Simulation summary

Formula & Symmetry & System & Theory & Remark & Result & measured \\
\hline
Al$_{6}$Co$_{2}$RhCu$_{3}$ & Cmmm & - & PBEsol & doubtful & highest spin moment of any atom 0.206 μB & - \\
WHf$_{4}$C$_{5}$ & R$\bar{3}$m & Zr atom occupying a Hf lattice site (ZrHf) (site 1 of 2), sublattice concentration 1/12 & PBEsol & - & a-axis lattice constant 3.218 Å; unit-cell parameter c 39.43 Å; avg. dopant–NN distance (6 neighbors) 2.311 Å; relative change in mean atomic volume 0.350 % & - \\
marcasite CrSb$_{2}$ & - & - & PBEsol & - & average DOS within approximately ±0.2 eV of the Fermi level 0.551 states/eV per atom; spin polarisation near the Fermi level -92.69 %; highest spin moment of any atom 2.011 μB & ordered moment = 1.94 μB (marcasite, for Cr, neutron diffraction) \\
Hf$_{2}$AlRbSO$_{5}$ & Pmmm & - & LDA & - & heat of formation -2.9 eV atom⁻¹ & - \\
beta-BiI & - & - & HSEsol & - & calculated largest spacing between adjacent energy levels near the Fermi level 0.936 eV; calculated HOMO-LUMO energy gap ΔE$_{HL}$ 0.936 eV & band gap = 0.09 eV (ARPES) \\
SiO$_{2}$ & C222$_{1}$ & - & PET-OMat-S (machine-learned potential) & - & mean atomic volume 16 Å^3/atom & volume = 15.08 Å³/atom (diffraction) \\
Mg$_{2}$PCl & P3m1 & - & RPBE & doubtful: it includes the strain energy of another functional's geometry & heat of formation -1.0 eV atom⁻¹ & - \\
Sn$_{3}$Si$_{4}$ & R3m & Al atom occupying a Sn lattice site (AlSn) (site 4 of 6), x_Al = 5.56% & PBE & - & calculated HOMO-LUMO energy gap ΔE$_{HL}$ 0.000 eV & - \\